formula & space group & case & method & result & observed \\
\hline
SiGe & P3m1 & +2% uniaxial strain along [0001] & DFT (PBEsol) & lowest zone-center optical phonon frequency (negative if imaginary) 64.43 1/cm & - \\
SrWO3 & Pm-3m, cubic & - & DFT (PBEsol) & lowest zone-center optical phonon frequency (negative if imaginary) 94.81 1/cm & - \\
Y2GaN3 & I4/mmm, tetragonal & - & DFT (PBEsol) & lowest zone-center optical phonon frequency (negative if imaginary) -250.5 1/cm & - \\
wurtzite InAs & - & biaxial ε∥ = +0.5%, (0001) plane & GFN1-xTB (tight binding) & lowest zone-center optical phonon frequency (negative if imaginary) 15.71 1/cm & - \\
In2AlNAs2 & P3m1 & - & PET-MAD-S 1.6 (machine-learned potential) & lowest zone-center optical phonon frequency (negative if imaginary) 41.99 1/cm & - \\
Janus SnSSe & P3m1, trigonal & biaxial ε∥ = +2.4%, (0001) plane & PBE+D3(BJ) & lowest zone-center optical phonon frequency (negative if imaginary) 141.2 1/cm & - \\
CsO3Cl & R3m, rhombohedral & biaxial ε∥ = -0.75%, (11-20) plane & DFT (PBE) & lowest zone-center optical phonon frequency (negative if imaginary) 57.95 1/cm; average ε∞ 2.391; directionally averaged long-wavelength refractive index 1.546 & unstrained CsO3Cl (R3m): refractive index = 1.587 (powder, at 589 nm, in the basal plane, grain immersion in white light) \\
Pb2LuNbO6 & Fm-3m, cubic & - & MACE-MPA-0 (machine-learned potential) & lowest zone-center optical phonon frequency (negative if imaginary) -176.2 1/cm & - \\
Pb2SSe & R-3m & - & PET-MAD-S 1.6 (machine-learned potential) & lowest zone-center optical phonon frequency (negative if imaginary) 45.75 1/cm & - \\
Ga2InN3 & Immm, orthorhombic & in the unit cell of Sc2InN3 & DFT (PBE) & lowest zone-center optical phonon frequency (negative if imaginary) -293.8 1/cm & - \\
Bi2FeAlO6 & P4/mmm, tetragonal & - & CHGNet 0.3.0 (machine-learned potential) & lowest zone-center optical phonon frequency (negative if imaginary) -226.0 1/cm & - \\
AlRe3 & R-3m, rhombohedral & - & MACE-MPA-0 (machine-learned potential) & lowest zone-center optical phonon frequency (negative if imaginary) -39.42 1/cm & - \\
HfSn3S7Se & P3m1, trigonal & - & SevenNet-0+D3(BJ) (machine-learned potential) & lowest zone-center optical phonon frequency (negative if imaginary) 16.53 1/cm & - \\
ordered Ge0.25Si0.75 & P-4m2, tetragonal & biaxial ε∥ = -4.5%, (001) plane & PET-OMat-S (machine-learned potential) & lowest zone-center optical phonon frequency (negative if imaginary) 114.2 1/cm & - \\
YGaAlN3 & Cm, monoclinic & uniaxial [100] strain of +3%, laterally clamped & DFT (PBE) & lowest zone-center optical phonon frequency (negative if imaginary) 133.1 1/cm; average ε∞ 5.919; directionally averaged long-wavelength refractive index 2.433 & - \\
ordered SrZr0.5Ti0.5O3 & Fm-3m, cubic & - & DFT (PBE) & lowest zone-center optical phonon frequency (negative if imaginary) -132.8 1/cm; average ε∞ 5.309; directionally averaged long-wavelength refractive index 2.304; ne − no 0.000 & - \\
Ge3Si7 & Cm & - & DFT-LDA & lowest zone-center optical phonon frequency (negative if imaginary) 90.80 1/cm & - \\
ordered AlAs0.5Sb0.5 & R3m, rhombohedral & biaxial ε∥ = -1%, (11-20) plane & PET-OMAD-S (machine-learned potential) & lowest zone-center optical phonon frequency (negative if imaginary) 56.11 1/cm & - \\
ordered Sn0.25Si0.25Ge0.5 & P-4m2, tetragonal & - & DFT (PBEsol) & lowest zone-center optical phonon frequency (negative if imaginary) 67.03 1/cm & - \\
beta-AgI & P63mc & - & MACE-MPA-0+D3(BJ) (machine-learned potential) & lowest zone-center optical phonon frequency (negative if imaginary) 15.90 1/cm & - \\
SnC2O6 & C222, orthorhombic & - & SevenNet-0 (machine-learned potential) & lowest zone-center optical phonon frequency (negative if imaginary) -188.2 1/cm & - \\
PtAgCu2 & R3m, rhombohedral & - & SevenNet-l3i5 (machine-learned potential) & lowest zone-center optical phonon frequency (negative if imaginary) 50.52 1/cm & - \\
HgZn3S4 & P-4m2 & -2.4% biaxial strain in the (001) plane & DFT (PBEsol) & lowest zone-center optical phonon frequency (negative if imaginary) 28.94 1/cm & - \\
ordered Hg0.5Zn0.5S0.5Te0.5 & Pmm2, orthorhombic & +1.6% biaxial strain in (001), no Poisson relaxation & PET-OMat-S+D3(BJ) (machine-learned potential) & lowest zone-center optical phonon frequency (negative if imaginary) 30.75 1/cm & - \\
Ba3ZrNbSnO9 & Amm2, orthorhombic & - & MACE-MPA-0 (machine-learned potential) & lowest zone-center optical phonon frequency (negative if imaginary) 60.74 1/cm & - \\
TiTaRu2 & P4/mmm, tetragonal & external pressure of 4 GPa & MACE-MPA-0 (machine-learned potential) & lowest zone-center optical phonon frequency (negative if imaginary) 106.5 1/cm & - \\
HfNiSi & F-43m, cubic & +1.5% [001] uniaxial strain & DFT (PBEsol) & lowest zone-center optical phonon frequency (negative if imaginary) 241.8 1/cm & - \\
ordered Hf0.25Ti0.75Si2 & Amm2, orthorhombic & - & PET-OMat-S (machine-learned potential) & lowest zone-center optical phonon frequency (negative if imaginary) 144.9 1/cm & - \\
ScBAlN3 & P3m1 & - & DFT (PBEsol) & lowest zone-center optical phonon frequency (negative if imaginary) -524.4 1/cm & - \\
Hf3Nb2Al3 & P63/mcm & - & PET-OMAD-S (machine-learned potential) & lowest zone-center optical phonon frequency (negative if imaginary) 40.62 1/cm & - \\
ordered InP0.5As0.25Sb0.25 & Amm2, orthorhombic & - & PET-OMat-S (machine-learned potential) & lowest zone-center optical phonon frequency (negative if imaginary) 36.62 1/cm & - \\
Mg2Cd & Fm-3m & - & PET-OMAD-S (machine-learned potential) & lowest zone-center optical phonon frequency (negative if imaginary) 174.0 1/cm & - \\